First-principles data

| compound | symmetry | case | theory | remark | volume [Å³/atom] | measured |
|---|---|---|---|---|---|---|
| Mn6Pt5Co | Pmmm | - | PET-OMat-S (machine-learned potential) | - | 14.5 | - |
| KScSTe | R3m, no. 160 | uniaxial [11-20] strain of +0.75% | MACE-MPA-0+D3(BJ) (machine-learned potential) | - | 26.6 | - |
| BaCo<sub>2</sub>ZrO<sub>6</sub> | P4/mmm, no. 123 | - | PBEsol | - | 10.4 | - |
| AlWMo | Imm2, no. 44 | - | PET-OMat-S (machine-learned potential) | - | 15.7 | - |
| boron carbide (B<sub>13</sub>C<sub>2</sub>) | - | - | r2SCAN | - | 7.4 | - |
| Si<sub>2</sub>CGe | P3m1, no. 156 | (0001)-plane biaxial strain: +1.5% | GFN1-xTB (tight binding) | - | 17.0 | - |
| ZrPdNi2Si4 | Pm | +1.5% biaxial strain in the (001) plane | PET-OMat-S (machine-learned potential) | - | 14.5 | - |
| Fe<sub>2</sub>ZrSi<sub>2</sub> | I4/mmm, no. 139 | (001)-plane biaxial strain: -1.2% | MACE-MPA-0 (machine-learned potential) | - | 13.9 | - |
| HfZrSiGeO8 | I-4m2 | - | LDA | - | 11.0 | - |
| WMo<sub>2</sub> | C2/m, no. 12 | (001)-plane biaxial strain: -1% | PET-OMAD-S (machine-learned potential) | - | 15.3 | - |
| In<sub>4</sub>Al<sub>2</sub>N<sub>4</sub>AsP | Cm, no. 8 | uniaxial [010] strain of +2% | PET-MAD-S 1.6+D3(BJ) (machine-learned potential) | - | 17.1 | - |
| HgBa<sub>2</sub>CuO<sub>4</sub> | P4/mmm, no. 123 | (001)-plane biaxial strain: +3% | LDA | - | 17.6 | - |
| ordered WS<sub>0.5</sub>SeTe<sub>0.5</sub> | P3m1, no. 156 | P3m1 chemical order, 10% hetero-pairs | PET-MAD-S 1.6+D3(BJ) (machine-learned potential) | - | 21.0 | - |
| Zr<sub>2</sub>WTiSi<sub>4</sub> | Pm, no. 6 | - | LDA | - | 15.3 | - |
| α-Ga2O3 | R-3c | - | MACE-MPA-0 (machine-learned potential) | - | 10.0 | Ga2O3 (C2/m): volume 10.44 Å³/atom (273 K, diffraction) |
| SnTi<sub>3</sub>O<sub>8</sub> | P3m1, no. 156 | - | PBEsol | - | 25.4 | - |
| TiMoS<sub>4</sub> | Cm, no. 8 | - | GFN1-xTB (tight binding) | doubtful: it relaxed to a cell whose proportions differ from the given one's by over 8% | 17.4 | - |
| NaFe<sub>2</sub>O<sub>3</sub> | P-3m1, no. 164 | uniaxial [1-100] strain of -0.75% | PBE | not the ground state | 10.7 | unstrained NaFe2O3 (P-3m1): volume 10.42 Å³/atom (diffraction) |
| AgCuMn<sub>2</sub>As<sub>2</sub> | Pm, no. 6 | uniaxial [100] strain of +0.75% | PBE | - | 16.1 | - |
| ordered Mg<sub>0.625</sub>Zn<sub>0.375</sub>S | R3m, no. 160 | - | MACE-MPA-0 (machine-learned potential) | - | 17.5 | - |
| CdSn<sub>3</sub>Cu<sub>2</sub>O<sub>6</sub> | P4mm, no. 99 | (001)-plane biaxial strain: -1.5% | PBE+D3(BJ) | - | 14.6 | - |
| Fe<sub>7</sub>Co | Im-3m, no. 229 | - | PBEsol | - | 10.9 | - |
| orthorhombic tin(II) sulfide | Pnma, no. 62 | (100)-plane biaxial strain: +1.2% | rVV10 | - | 26.3 | unstrained SnS (Pnma): volume 24.54 Å³/atom (diffraction) |
| SrTiO3 | R3m | - | PBE | - | 12.3 | SrTiO3 (Pm-3m): volume 11.91 Å³/atom (diffraction) |